Calculated properties

Q: What does r2SCAN+D4 give for Na2Cd2F4BrCl (I4mm, no. 107)?
A: The V/N is 19.6 Å3/atom.

Q: What does DFT-PBEsol give for Ba2RuInO6 (Fm-3m) (+1.5% biaxial strain in the (111) plane) (remark: not the ground state)?
A: The V/N is 13.9 Å3/atom.
In experiments on unstrained Ba2RuInO6 (P-3m1), the volume is 14.34 Å³/atom (diffraction).

Task: estimate the DFT-PBEsol result for LiBeP (R-3m, no. 166).
Answer: C13 26.71 GPa, C33 118.0 GPa, C44 46.94 GPa, νH 0.184, longitudinal acoustic velocity (polycrystalline average) 8.452 km/s and aggregate shear-wave velocity VS 5.259 km/s

Task: estimate the TM result for CuTaN2 (I4_1/amd, no. 141).
Answer: heat of formation -0.48 eV/atom

Task: estimate the DFT-r2SCAN result for HgP2 (Pna2_1, no. 33) (-1.5% uniaxial strain along [001]).
Answer: static dielectric constant κ 15.6

Q: What does DFT-r2SCAN give for Y5LuN6 (C2/m, no. 12)?
A: The V/N is 14.4 Å3/atom.

Q: What does HISS give for YPt2NiB (P4/mmm, no. 123)?
A: The calculated band gap Eg is 0.00 eV.

Task: estimate the SevenNet-0 (machine-learned potential) result for ordered Sn0.25Ge0.125Si0.625 (P-42m, no. 111).
Answer: shear modulus (VRH average) 26.67 GPa, E_VRH 70.42 GPa, C11 96.37 GPa, C12 48.39 GPa, C13 51.71 GPa and C33 90.96 GPa